DFT results

formula & symmetry & functional & remark & result & observed \\
\hline
AlB2-type B₂Ti & P6/mmm & PET-OMat, Reuss's bound at 300 K, on a structure that the potential relaxed and DFT didn't & - & bulk modulus 240 GPa & bulk modulus 250 GPa (single crystal, 300 K, rectangular parallelepiped resonance) \\
δ-AlHO₂ & Pmn2₁ & revTPSS & - & volume 7.2 Å³ per atom & volume 7.05 Å³/atom (diffraction) \\
beta-GeS2 & P21/c & DFT (PBEsol) & - & volume 26.9 Å³ per atom & volume 25.78 Å³/atom (diffraction) \\
orthorhombic SeSn & Pnma & r2SCAN+rVV10 & - & static permittivity 30.4 & static permittivity 45 (orthorhombic, distorted NaCl) \\
CsI₃Sn & Pnma & optB86b-vdW & it relaxed far from the starting structure & lattice constant a 8.904 Å; lattice constant b 12.355 Å; lattice constant c 8.269 Å & a = 10.35, b = 4.763, c = 17.684 Å (300 K, diffraction, on the paper's own axes) \\
N₆Sr & Fddd & RPBE & - & static permittivity 8.1 & static permittivity 8.3 \\
BGO (Bi₄Ge₃O₁₂) & - & revPBE & - & static permittivity 16.1 & static permittivity 16.4 (single crystal, dielectric measurement versus frequency) \\
spinel Ga₂O₄Zn & Fd-3m & PBE+D3 & - & static permittivity 11.4 & static permittivity 10.5 (microwave Hakki-Coleman resonator) \\
CaFeO₆Si₂ & C2/c & PBE0 & - & volume 11.4 Å³ per atom & volume 11.25 Å³/atom (diffraction) \\
B27 BFe & - & rVV10 & - & net moment 0.57 μB per atom & saturation moment per atom 0.55 μB (beta-BFe type, 4 K, magnetometry) \\
CsO₁₂Se₂Ta₃ & P-3m1 & optB86b-vdW & - & volume 15.6 Å³ per atom & volume 15.47 Å³/atom (293 K, diffraction) \\
rock salt LuN & - & PBE0 & - & calculated band gap 1.53 eV & band gap 1.55 eV (rock-salt) \\
alpha-IrV & Cmmm & HSE06 hybrid DFT & - & energy of formation -0.75 eV per atom & - \\
L12 NbRh₃ & - & DFT (PBEsol) & - & energy of formation -0.55 eV per atom & - \\
δ-CsPbI3 & Pnma & r2SCAN0 & - & lattice constant a 10.622 Å; lattice constant b 4.832 Å; lattice constant c 17.987 Å & a = 10.45, b = 4.796, c = 17.76 Å (single crystal, 295 K, single-crystal X-ray diffraction, on the paper's own axes) \\
α-NaO₃V & - & B3LYP & - & calculated band gap 5.18 eV & band gap 3.1 eV (powder, 295 K, diffuse reflectance) \\
Pd & Fm-3m & revPBE & - & lattice constant a 3.971 Å & a = 3.89 Å (fcc) \\
trigonal LiNbO₃ & - & vdW-DF3-opt2 & - & energy of formation -2.76 eV per atom & formation enthalpy -1342 kJ/mol (rhombohedral, powder, 298 K, oxide melt solution calorimetry with thermochemical cycle) \\
marcasite-type As₂Ru & - & HSE06 hybrid DFT & - & volume 16.5 Å³ per atom & volume 16.61 Å³/atom (diffraction) \\
half-Heusler BiLaPd & - & rev-vdW-DF2 & - & lattice constant a 6.906 Å & a = 6.82 Å \\
barite (BaO₄S) & - & BEEF-vdW & - & elastic constant C33 87.0 GPa; elastic constant C44 7.3 GPa; elastic constant C66 17.7 GPa & - \\
B2 AuY & Pm-3m & DFT (PBE) & - & volume 23.4 Å³ per atom & volume 22.54 Å³/atom (diffraction) \\
B₂Co₃Y & P6/mmm & DFT-LDA & - & energy of formation -0.60 eV per atom & - \\
B₆Ce & Pm-3m & r2SCAN+rVV10 & - & lattice constant a 4.120 Å & a = 4.141 Å (CaB6 type, single crystal, slightly off-stoichiometric, mean Ce0.99B6 or CeB5.84, X-ray diffraction) \\
InP & - & HSEsol & - & highest phonon at Γ with LO-TO splitting 351 cm⁻¹; LO phonon at Γ 351 cm⁻¹ & zone-centre LO phonon 345 cm⁻¹ (zincblende) \\
MoO₇SeZn₂ & P2₁ & HSE06 hybrid DFT & - & lattice constant a 5.144 Å; lattice constant b 8.519 Å; lattice constant c 7.332 Å; cell angle β 99.19 degrees & - \\
β-NbPt₃ & - & r2SCAN0 & - & lattice constant a 4.864 Å; lattice constant b 5.529 Å; lattice constant c 9.284 Å; cell angle β 100.75 degrees & b = 5.537 Å (on the paper's own axes) \\
FK & Fm-3m & r2SCAN meta-GGA & - & highest phonon at Γ with LO-TO splitting 321 cm⁻¹; LO phonon at Γ 321 cm⁻¹ & zone-centre LO phonon 326 cm⁻¹ (cubic) \\
Ge₃NiY & Cmmm & MS2 & - & energy of formation -0.63 eV per atom & - \\
Ba₃Cr₂O₈ & R-3m & RPBE & - & lattice constant a 5.907 Å; lattice constant c 21.762 Å & a = 5.742, c = 21.387 Å (rhombohedral R-3m, hexagonal axes, 300 K, hexagonal setting, powder neutron diffraction) \\
half-Heusler ErPdSb & - & PBE+D3 & - & energy of formation -1.11 eV per atom & - \\
NaCl-type SeSr & - & rVV10 & - & volume 31.3 Å³ per atom & volume 30.23 Å³/atom (diffraction) \\